Computed values

Crystal & Space group & System & Method & Remark & Mean atomic volume [Å³/atom] & experimental value \\
\hline
TaCrBa$_{2}$SO$_{5}$ & I4mm & - & PBEsol & not the ground state & 14.4 & - \\
Ag2CO3 & P21/m & - & HSE06 & - & 13.7 & volume 12.57 Å³/atom (diffraction) \\
ZnBe$_{2}$Se$_{3}$ & Cc & +1.2% biaxial strain in the (001) plane & PET-OMat-S (machine-learned potential) & - & 19.6 & - \\
copper germanium sulfide & Imm2 & - & r²SCAN+D3(BJ)-ATM & - & 18.1 & - \\
Pd$_{5}$Ru & P$\bar{6}$2m & - & MACE-MPA-0 (machine-learned potential) & - & 15.1 & - \\
Sc3AlN4 & Cmmm & -1.5% biaxial strain in the (001) plane & PET-OMat-S (machine-learned potential) & - & 10.6 & - \\
ordered NaBeSb$_{0.5}$As$_{0.5}$ & P$\bar{3}$m1 & 2 + 2 superlattice & r²SCAN+D3(BJ) & - & 20.3 & - \\
AlZnAsSe & R3m & - & PBEsol+D3(BJ) & - & 22.0 & - \\